Computed values

MACE-MPA-0 (machine-learned potential) gives H4SnNBr3 [R3] (remark: without LO-TO splitting) a highest optical phonon frequency at Γ of 3221 cm⁻¹.

LAK gives Nb2PtPd3 [Pmm2] (remark: doubtful: it includes the strain energy of another functional's geometry) a heat of formation of -0.43 eV atom⁻¹.

HISS gives GdRu$_{2}$Si$_{2}$ [#139] a magnetic moment of 1.44 μB/atom. Experimentally, GdRu2Si2 (I4/mmm) has a saturation moment per atom of 1.4 μB (ThCr2Si2-type tetragonal, forced ferromagnetic, single crystal, 5 K, magnetization).

PBEsol+DMFT gives Co$_{2}$MnNi [#123] a computed VBM–CBM gap of 0.00 eV.

r2SCAN gives ordered In$_{0.25}$Ga$_{0.375}$Al$_{0.375}$As [#156] (P3m1 order with 40% unlike pairs) a configurational energy relative to the ordered P3m1 structure containing 20% unlike pairs of -0.122 meV atom⁻¹.

PET-OMat-S (machine-learned potential) gives Au3CoSn3 [R-3] (remark: without LO-TO splitting) a highest optical phonon frequency at Γ of 183 cm⁻¹.

HSE12s predicts that Li2CdSiTe4 [I-42m] has a V/N of 30.3 Å³ per atom.

r2SCAN gives Hf2TlC [P63/mmc] (-1.5% uniaxial strain along [0001]) a V/N of 17.5 Å³ per atom.